Cs3Rb3TeSe5 (space group P31m), 1 + 1 superlattice by r2SCAN meta-GGA → formation energy -1.1 eV per atom
SrCaMg4In2O2 (space group P4/mmm, #123), 2/2 superlattice by AM05 → density of states within about 0.4 eV of the Fermi level 0.337 states/eV per atom
Zr2Ta2SeSTe6 (space group P3m1, #156), 1/1 superlattice by rev-vdW-DF2 → volume 27 Å³ per atom
vanadium silicide VSi2 (space group I4/mmm, #139) by MACE-MPA-0 (machine-learned potential) → volume 13 Å³ per atom; vs expt.: VSi2 (P6422): volume 12.82 Å³/atom (diffraction)